DFT results

Calculations on tetragonal Y2CdS4 (I-42d, no. 122) with PET-OMAD-S (machine-learned potential) yield an elastic stiffness coefficient c44 of 26.43 GPa, a Voigt-Reuss-Hill Poisson ratio ν_VRH of 0.245, a longitudinal sound velocity vl (polycrystalline) of 4.231 km s⁻¹, a speed of sound (shear waves, polycrystal) of 2.461 km s⁻¹ and a ΘD (elastic) of 283.7 K.
Calculations on a 2D slab of WTe2 (uniaxial strain of +2% in the sheet plane, transverse to the shortest primitive vector) with PET-OMat-S (machine-learned potential) yield an energy relative to the unstrained structure of 4.601 meV per atom and an in-plane uniaxial stress (+ tensile, − compressive) of 2.021 N/m.
With PBEsol, we obtain for bcc Fe (Im-3m) a cell length a of 2.794 Å, a ρ of 8.503 g/cm3 and a mean NN distance of 2.420 Å. As measured, it has a = 2.87 Å (α) and a density of 7.87 g/cm³ (α, bcc, 298 K).
With PET-MAD-S 1.6 (machine-learned potential), we obtain for monoclinic Mg10TlIn (C2, no. 5) ((001) in-plane biaxial strain of -3.6%) an energy relative to the unstrained structure of 12.48 meV per atom and an average in-plane stress (tensile positive) of -2.441 GPa.
With LDA, we obtain for hexagonal Au2HgSn (P-6m2, no. 187) (at 0.5 GPa) a cell length a of 4.246 Å, a c lattice constant of 16.59 Å, a ρ of 13.71 g/cm3, a mean NN distance of 2.782 Å, a minimum first-shell distance around Hg of 2.804 Å and a d_max from Hg to its first coordination shell of 2.811 Å.
Calculations on rhombohedral GaBP2 (R3m, no. 160) ((0001)-plane biaxial strain: +2%, cell clamped out of plane) with PBE yield a mean NN distance of 2.103 Å, a minimum first-shell distance around Ga of 2.293 Å and a d_max from Ga to its first coordination shell of 2.376 Å.
With MACE-MPA-0 (machine-learned potential), we obtain for rhombohedral CuAlO2 (R3m, no. 160) (remark: without LO-TO splitting) a highest optical phonon frequency at Γ of 782 1/cm. As measured, CuAlO2 (delafossite, R-3m) has a highest zone-centre phonon of 767 cm⁻¹ (powder, Raman spectroscopy).
With WC, we obtain for trigonal HfMoN2 (P3m1, no. 156) (remark: doubtful: it includes the strain energy of another functional's geometry) an E_f of -1.23 eV atom⁻¹.